First-principles data

Compound & Space group & Case & Theory & Remark & Highest Γ-point phonon frequency [cm⁻¹] & measured \\
\hline
CdMg$_{2}$Se$_{2}$Te & Cmc2$_{1}$ & - & r2SCAN meta-GGA & without LO-TO splitting & 290 & - \\
Ag$_{2}$CdGeS$_{2}$Se$_{2}$ & Fmm2 & at the lattice parameters of Ag$_{2}$CdSnS$_{2}$Se$_{2}$ & DFT (PBEsol) & without LO-TO splitting & 312 & - \\
BiClS$_{2}$Sr & C2/m & - & SevenNet-l3i5 (machine-learned potential) & without LO-TO splitting & 280 & - \\
Zn2SSe & P-4m2 & at 3 GPa & Stillinger-Weber (force field) & without LO-TO splitting & 469 & - \\
LaNaOSe & P4/nmm & at the lattice parameters of LaAgOSe & r2SCAN meta-GGA & without LO-TO splitting & 474 & - \\
TeO2 & Fdd2 & - & SOGGA & without LO-TO splitting & 701 & TeO2 (alpha-TeO2 tetragonal, P41212): highest zone-centre phonon 784 cm⁻¹ (single crystal, polarized Raman) \\
ordered Cd$_{0.6}$Zn$_{0.4}$Se$_{0.4}$Te$_{0.6}$ & R3m & - & DFT (PBEsol) & without LO-TO splitting & 217 & - \\
BiMgO$_{3}$ & R$\bar{3}$ & under biaxial strain of +2% in the (10$\bar{1}$0) plane, other dimensions fixed & r2SCAN meta-GGA & without LO-TO splitting & 541 & - \\
ordered HfSnSe$_{0.5}$S$_{0.5}$ & P4mm & - & N12 & without LO-TO splitting & 272 & - \\
KReCl6 & R-3 & - & r2SCAN meta-GGA & without LO-TO splitting & 374 & - \\
BrC$_{3}$N & P2$_{1}$/m & - & HSE06+D3 & without LO-TO splitting & 2391 & - \\
ScLiSTe & R-3m & - & DFT (PBEsol) & without LO-TO splitting & 335 & - \\
MnO$_{3}$Sr$_{2}$ & Immm & uniaxial [010] strain of +1%, laterally clamped & r2SCAN meta-GGA & without LO-TO splitting & 506 & - \\
ordered In$_{0.25}$Al$_{0.75}$P$_{0.25}$Sb$_{0.75}$ & Pmm2 & - & DFT (PBEsol) & without LO-TO splitting & 364 & - \\
ordered MoS$_{0.5}$Se$_{1.25}$Te$_{0.25}$ & P3m1 & at the lattice parameters of Ti$_{4}$S$_{2}$Se$_{5}$Te & r²SCAN+rVV10 & without LO-TO splitting & 327 & - \\
Al$_{3}$BNP$_{3}$ & Cm & at p = 4 GPa & DFT (PBEsol) & without LO-TO splitting & 751 & - \\
Al$_{3}$As$_{2}$P & Imm2 & - & PET-OMAD-S (machine-learned potential) & without LO-TO splitting & 413 & - \\
As$_{2}$Pd & C2/c & - & DFT (PBEsol) & without LO-TO splitting & 268 & - \\
GeSe2 & I-42d & +3% biaxial strain in the (110) plane, other dimensions held & DFT (PBEsol) & without LO-TO splitting & 283 & - \\
FeLaO$_{6}$Sr$_{2}$ & Fm$\bar{3}$m & - & vdW-DF2 & not the ground state; without LO-TO splitting & 707 & - \\
O$_{2}$S & P1 & at p = 2 GPa & rVV10 & without LO-TO splitting & 1207 & O2S (Aea2) at ambient pressure: highest zone-centre phonon 1322 cm⁻¹ (infrared absorption) \\
AlAs$_{3}$Ga$_{2}$ & P3m1 & - & GFN1-xTB (tight binding) & without LO-TO splitting & 344 & - \\
A-type Gd$_{2}$O$_{3}$ & - & [1$\bar{1}$00], [0001] shear strain component = +2.25% & r2SCAN meta-GGA & without LO-TO splitting & 479 & unstrained Gd2O3 (Ia-3): highest zone-centre phonon 569 cm⁻¹ (powder, Raman) \\
ZnI2 & P-3m1 & on the lattice of ZnAt2 & r²SCAN+D3(BJ) & without LO-TO splitting & 151 & - \\
GeMoRu & P$\bar{6}$m2 & - & DFT (PBEsol) & without LO-TO splitting & 294 & - \\
Cd2HgSeTe2 & Cm & - & r2SCAN meta-GGA & without LO-TO splitting & 173 & - \\
chalcopyrite-type CuN$_{2}$P & - & ε$_{biax}$ = -2.4% in the (110) plane & r²SCAN+D3(BJ) & without LO-TO splitting & 1062 & - \\
chalcopyrite CuGaSe$_{2}$ & I$\bar{4}$2d & [100] axis strained uniaxially by -0.8% & HSE06 hybrid DFT & without LO-TO splitting & 249 & unstrained CuGaSe2 (chalcopyrite, I-42d): highest zone-centre phonon 273 cm⁻¹ (single crystal, E mode, Raman) \\
Mg$_{5}$Y & Cmmm & [001], [100] shear strain component = +2.4% & MEAM (force field) & without LO-TO splitting & 228 & - \\
AuMgPtSc & F$\bar{4}$3m & - & r2SCAN meta-GGA & without LO-TO splitting & 270 & - \\
AgCsF$_{6}$Hf & P312 & - & PET-OMat-S (machine-learned potential) & without LO-TO splitting & 559 & - \\
BaFLaS$_{2}$ & P4/nmm & - & PBEsol+D3(BJ) & without LO-TO splitting & 378 & - \\